Co4 Fe1 Nb1 [F-43m] by HSE06 (remark: doubtful: it includes the strain energy of another functional's geometry) -> heat of formation -0.02 eV per atom
As1 Hf1 Mn2 P1 [Pmmn], superlattice period 2 + 2 by revTPSS -> calculated bandgap 0.00 eV
hexagonal hafnium diboride by TM -> volume 9.7 Å^3/atom; vs measured: volume 9.90 Å³/atom (diffraction)
Cs2LaScCd2S6 [C2/m], 1 + 1 superlattice by WC -> median of the optical transition energies 5.340 eV
As1 Ca2 P1 Pb2 [P4mm] by PET-OMAD-S (machine-learned potential) -> K_0 40 GPa
Co1 Mn1 N2 [P-4m2], superlattice period 1 + 1 by SevenNet-0 (machine-learned potential) -> volume 9.7 Å^3/atom
InAl2NAsP [Pc], 2 + 2 superlattice by r2SCAN -> heat of formation -0.53 eV per atom
Ti2TaMoCu2 [P21/m], 2 + 2 superlattice by HSE06 -> volume 15.1 Å^3/atom
Zr2TeSe [P21/c], 2 + 2 superlattice by r²SCAN-L -> electronic DOS in a window of about ±0.4 eV centered on the Fermi energy 0.454 states/eV per atom
Zr2Fe3W [R-3m] by PET-OMat-S (machine-learned potential) -> G_VRH 60.73 GPa, VRH-averaged elastic modulus E 161.6 GPa, elastic stiffness coefficient c11 257.4 GPa, elastic stiffness coefficient c12 115.2 GPa, elastic stiffness coefficient c13 108.8 GPa, elastic stiffness coefficient c33 248.2 GPa
Ag3 Cu3 In2 [R-3m], superlattice period 1 + 1 by HSE06 -> electronic DOS in a window of about ±0.4 eV centered on the Fermi energy 0.247 states/eV per atom
aluminum diboride [P6/mmm] by PET-MAD-S 1.6 (machine-learned potential) -> heat of formation -0.04 eV per atom; vs measured: formation enthalpy -16 kcal/mol (298 K)